1. Sc3InGa2N6 [C2/m]: MACE-MPA-0+D3(BJ) (machine-learned potential) energy of formation -1.03 eV per atom
2. kyawthuite (BiSbO4), lead substitutional on bismuth, doped with 16.7% lead: PBE lattice constant a 12.14 Å, lattice constant b 4.970 Å, lattice constant c 5.687 Å, mean distance from the doped site to its 4 nearest neighbours 2.305 Å, change in volume per atom 1.008 %
3. zinc blende AlAs, (110)-oriented surface, 10.1 Å thick film: PBE calculated smallest direct gap 1.309 eV [observed: bulk AlAs (F-43m): smallest direct gap = 3.02 eV (at room temperature)]
4. Re3S4Cl [P-1]: optB88-vdW calculated smallest direct gap 1.191 eV
5. ordered Ga0.5Al0.5As0.25Sb0.75 [R3m], neutral gallium vacancy (next to 4 Sb), 32-atom supercell: PBEsol mean outward shift of the defect site's first shell of neighbours -0.329 Å, largest shift of a host atom 0.406 Å
6. AlGaInSbAs2 [C2]: PBEsol+D3(BJ) (remark: doubtful: it includes the strain energy of another functional's geometry) energy of formation -0.16 eV per atom
7. InAuSb2 [P3m1], Hg substituting for Au, 1 in 9: r²SCAN substitution energy -0.03 eV
8. NbTiZr2N4 [C2/m], (010)-oriented surface, 6.3 Å thick film: r²SCAN density of states within about 0.2 eV of the Fermi level 0.489 states/eV per atom